Calculations on the (110) face of NbHf₂CN₂ in I4mm (4.5 Å thick layer) with MACE-MPA-0 (machine-learned potential) yield a surface formation energy of 1.59 J/m^2.
Calculations on the (112̄0) face of In₂Sc₂S in R3̄m (3.5 Å thick layer) with EV93 yield a near-Fermi-level density of states (DOS, window half-width ≈ 0.2 eV) of 1.192 states/eV per atom.
With PET-MAD-S 1.6 (machine-learned potential), we obtain for neutral interstitial Cu (Cuᵢ) in Si₂GeSn in P1 (pure-element reservoirs, 32-atom supercell) a formation energy E_f of 1.05 eV.
Calculations on a neutral Cu monovacancy (V_Cu) (site 2 of 2) in Cu₃SiTe₄ in I4̄2m (32-site supercell) with r2SCAN+SOC yield a near-Fermi-level density of states (DOS, window half-width ≈ 0.4 eV) of 0.479 states/eV per atom.
With r2SCAN meta-GGA, we obtain for CuMnZr₆ in Cmmm a cell parameter a of 6.500 Å, a lattice parameter b of 15.10 Å, a c-axis lattice parameter of 3.245 Å, a theoretical density of 6.944 g/cm^3, an average distance from each atom to its closest neighbor of 2.862 Å and an average distance between Cu and its 14 nearest neighbours of 3.084 Å.
With HSE06 hybrid DFT, we obtain for Bi₂Sc₂Se₄TeS in C2/m (remark: doubtful: it includes the strain energy of another functional's geometry) a ΔH_mix relative to Bi₄Se₄TeS (C2/m) and Sc₄Se₄TeS (C2/m) of 25.23 meV per atom.
With HSE06 hybrid DFT, we obtain for ZnPtSrBa in R3m a near-Fermi-level density of states (DOS, window half-width ≈ 0.2 eV) of 0.503 states/eV per atom.
Calculations on the (311) surface of PtIn2 in Fm-3m (7.7 Å film) with HSE06 hybrid DFT yield a work function Φ of 4.37 eV.
With r2SCAN+D3(BJ)-ATM, we obtain for neutral Rh on the Ge site (Rh_Ge) (9-fold site) in Rh₆BaGe₄ in P6̄m2 (33-site supercell) a near-Fermi-level density of states (DOS, window half-width ≈ 0.4 eV) of 0.608 states/eV per atom.
Calculations on NiPt₂Co in R3̄m with DFT (PBEsol) yield a near-Fermi-level density of states (DOS, window half-width ≈ 0.2 eV) of 1.117 states/eV per atom, an average Fermi velocity of 3.624 10⁵ m/s, a DOS spin polarization near EF of -61.12 % and a largest on-site spin moment of 1.919 μB.
Calculations on a neutral In monovacancy (V_In) (next to 3 As and 3 Sb) in In₅As₂Sb₃ in C2/m (pure-element reservoirs, 30-atom supercell) with HSE06 hybrid DFT (remark: doubtful: it includes the strain energy of another functional's geometry) yield a formation energy E_f of 0.13 eV.
With HSE06 hybrid DFT, we obtain for the (110) surface of VPt4Pd2 in C2/m (10.5 Å film) a work function Φ of 5.09 eV.
With HSE06 hybrid DFT, we obtain for the (100) surface of KMnCl3 in P4/mbm (10.3 Å film) (remark: not the ground state) an IP of 6.82 eV.
Calculations on the (112̄0) face of CrMoC in P3m1 (4.4 Å thick layer) with HSE06 hybrid DFT (remark: doubtful: it includes the strain energy of another functional's geometry) yield a surface formation energy of 3.28 J/m^2.
With r2SCAN meta-GGA, we obtain for the (100) face of GaZn₂NO₂ in Cmc2₁ (9.6 Å thick layer) an electron affinity χ of 3.85 eV.
Calculations on neutral Mo on the Ta site (Mo_Ta) (next to 3 Co, 4 Mo and 1 Ru) in CoRuMo₂Ta₄ in R3̄m (32-site supercell) with r2SCAN meta-GGA yield an average outward relaxation of the first-neighbor shell around the defect of -0.017 Å and a largest host-atom relaxation distance of 0.040 Å.
With MS1, we obtain for the (001) surface of Zr2N in I41/amd (4.8 Å film) (remark: doubtful: it includes the strain energy of another functional's geometry) a surface formation energy of 1.62 J/m^2.
Experimentally, SiO2 (P42/mnm) has a C44 of 258 GPa (stishovite, Brillouin scattering), a Poisson's ratio of 0.217 (single crystal, Hill average of measured single-crystal constants), a longitudinal speed of sound of 11.7 km/s (stishovite, 298 K, isotropic average from elastic moduli), a transverse speed of sound of 7.17 km/s (at room temperature, by ultrasonic measurement, on a sintered polycrystal) and a Debye temperature of 1183 K (single crystal, from elastic constants, mean sound speed from measured single-crystal elastic constants). Calculations on stishovite (silicon(IV) oxide) in P4₂/mnm with r2SCAN meta-GGA yield a stiffness matrix element C44 of 258.7 GPa, a VRH Poisson's ratio of 0.206, a longitudinal wave speed cL in a polycrystal of 12.02 km s⁻¹, a transverse wave speed cT in a polycrystalline solid of 7.313 km s⁻¹ and a Debye characteristic temperature from elastic data of 1213 K.
Calculations on Pt₃Hf₂ in Fmmm with MACE-MPA-0 (machine-learned potential) yield a volume of 17.8 Å^3/atom.
With r2SCAN meta-GGA, we obtain for Rh5PtNi2 in Cm a theoretical density of 12.86 g/cm^3, an average distance from each atom to its closest neighbor of 2.631 Å, a cell parameter a of 17.45 Å, a lattice parameter b of 2.674 Å, a c-axis lattice parameter of 4.596 Å and a conventional-cell β of 95.05 °.
With HSE06 hybrid DFT, we obtain for the (110) surface of B4CO4 in I-4 (4.0 Å film) a surface formation energy of 0.42 J/m^2.
With HSE06 hybrid DFT, we obtain for the (110) surface of CoCu3Al4 in P4/mmm (4.1 Å film) a calculated energy band gap of 0.00 eV.
With SOGGA, we obtain for the (100) face of CuAgCs₂Br₆ in I4/mmm (7.4 Å thick layer) an IP of 6.05 eV.
With DFT (PBEsol), we obtain for Cu₂MgSiS₂TeSe in Cm (remark: doubtful) a mh* (harmonic average over directions) of 0.433 m0.